Simulation summary

Calculations on monoclinic Ge2P3SbZn2 in C2 with PBEsol yield a K_0 of 73 GPa.
With PET-MAD-S 1.6 (machine-learned potential), we obtain for Ta4GaC3 in P63/mmc a K_0 of 198 GPa.
With PET-OMAD-S (machine-learned potential), we obtain for K4Pt2TeSe3 in Cm a K_0 of 28 GPa.
With MACE-MPA-0 (machine-learned potential), we obtain for trigonal AlAs4In5P2 in P3m1 a K_0 of 60 GPa.
Calculations on Sc5RuAl4 in P4/mmm with PBEsol yield a K_0 of 94 GPa.
Calculations on monoclinic AlAsGa2InP3 in Cm with HSE06 yield a K_0 of 79 GPa.
With rev-vdW-DF2, we obtain for monoclinic Ge4SSe3 in Pm a K_0 of 29 GPa.
With PBEsol, we obtain for tetragonal intermetallic MgScHfFe in P4mm a K_0 of 76 GPa.
With PET-OMAD-S (machine-learned potential), we obtain for orthorhombic Al2CuGaHf3Rh2 in Amm2 a K_0 of 142 GPa.
Calculations on tetragonal C2HfN3Ti4 in I4mm with PBEsol yield a K_0 of 275 GPa.
With EAM (force field), we obtain for trigonal intermetallic Pd2Ag7 in P-31m a K_0 of 110 GPa.
With rev-vdW-DF2, we obtain for monoclinic tin platinum sulfide (Sn2PtS6) in C2/m a K_0 of 41 GPa.
As measured, VPd3 (I4/mmm) has a bulk modulus of 180.3 GPa (ultrasonic sound velocities at 10 MHz). Calculations on hexagonal intermetallic VPd3 in P63/mmc with MEAM (force field) yield a K_0 of 220 GPa.
With r2SCAN, we obtain for monoclinic intermetallic Ca2Pt2In in C2/c a K_0 of 77 GPa.
Calculations on Sc3RhCu2 in P-3m1 with PBEsol yield a K_0 of 114 GPa.
With PBEsol, we obtain for rhombohedral intermetallic BaPdZnAl in R3m a K_0 of 54 GPa.
With PBEsol, we obtain for tetragonal Cd4SSeTe2 in I-4 a K_0 of 49 GPa.
With SOGGA, we obtain for B2 AlPt a K_0 of 209 GPa.
With PBEsol, we obtain for CsBiSTe in R3m a K_0 of 33 GPa.
Calculations on monoclinic Bi3Se3Te in P21/m with PBEsol yield a K_0 of 37 GPa.
With EAM (force field), we obtain for TaMo6 in R-3 a K_0 of 256 GPa.
Calculations on Hf6NiGa2 in P-62m with PET-OMat-S (machine-learned potential) yield a K_0 of 115 GPa.
Calculations on tetragonal intermetallic ScV4Ru5 in P4/mmm with MACE-MPA-0 (machine-learned potential) yield a K_0 of 125 GPa.
With PET-MAD-S 1.6 (machine-learned potential), we obtain for tetragonal sodium tantalum nitride (NaTaN2) in I-42d a K_0 of 62 GPa.